First-principles data

1. VTa2C3 in C2/m, No. 12: PBEsol unit-cell parameter a 5.336 Å, unit cell dimension b 9.217 Å, cell parameter along the c axis 3.078 Å
2. Mo3NbSe8 in Imm2, No. 44, Bi_Mo (site 2 of 2), 1-in-6 replacement: r2SCAN+rVV10 (remark: doubtful: the average over energy may be far from the value at the Fermi level itself, and can even change the other way) density of states N(E) averaged over approximately EF ± 0.4 eV 0.277 states/eV per atom
3. FeNi3 in I4/mmm, No. 139, (100) surface plane, 3.5 Å thick: PBE vacuum work function 4.72 eV
4. Al5GaAs3P3 in Pmm2, No. 25: LDA formation energy -0.53 eV atom⁻¹
5. MoW2Si6 in C222, No. 21, (001) surface plane, 13.2 Å thick: vdW-DF-C09 theoretical E_gap 0.00 eV
6. ordered Sn0.5Si0.5S0.5Te0.75Se0.75, nanosheet: PBE density of states N(E) averaged over approximately EF ± 0.4 eV 0.221 states/eV per atom
7. Al2Ru6Nb3Ti in P-3m1, No. 164: PBEsol (remark: doubtful) density of states N(E) averaged over approximately EF ± 0.4 eV 0.305 states/eV per atom
8. BiSb3Te6 in P1, No. 1, v_Sb (q = 0) (site 3 of 3), pure-element reservoirs, 30-atom supercell: MACE-MPA-0+D3(BJ) (machine-learned potential) E_f 1.03 eV
9. Cd2AsI in P3m1, No. 156, nanosheet, layer number N = 1: r2SCAN+D3(BJ) (remark: doubtful: it includes the strain energy of another functional's geometry) formation energy -0.31 eV atom⁻¹
10. Bi2OS2 in P4/nmm, sheet, 1 layer: HSEsol electron affinity 4.15 eV
11. ordered Hg0.5Zn0.5Te in P3m1, No. 156, (11-20) surface plane, 4.4 Å thick: PET-MAD-S 1.6 (machine-learned potential) γ_surf 0.19 J/m2
12. Zn4CdMgO6 in P3m1, No. 156, In_Zn (site 4 of 4), 1-in-12 replacement: PBE energy of substitution 0.30 eV
13. VZr3O8 in Immm, No. 71: PET-OMat-S (machine-learned potential) (remark: without LO-TO splitting) highest optical phonon frequency at Γ 751 cm^-1
14. SnGeSi in P3m1, No. 156, (11-20) surface plane, 4.2 Å slab, dangling bonds saturated with H: PBEsol theoretical E_gap 1.85 eV
15. ReSTe in R3m, No. 160, nanosheet, layer number N = 1: PBE (remark: doubtful: it includes the strain energy of another functional's geometry) formation energy 0.01 eV atom⁻¹
16. NbTiCN in I-4m2, No. 119: PET-OMat-S (machine-learned potential) VRH shear modulus G 166.2 GPa, modulus of elasticity (Hill average) 414.6 GPa, maximum phonon frequency at Γ (simulation cell) 712.1 cm^-1, TiNbN2–TiNbC2 mixing energy (P4/mmm endmembers as reference) -34.53 meV per atom [experiment: NbTiCN (alloy, Fm-3m): Young's modulus = 460 GPa (sound velocity)]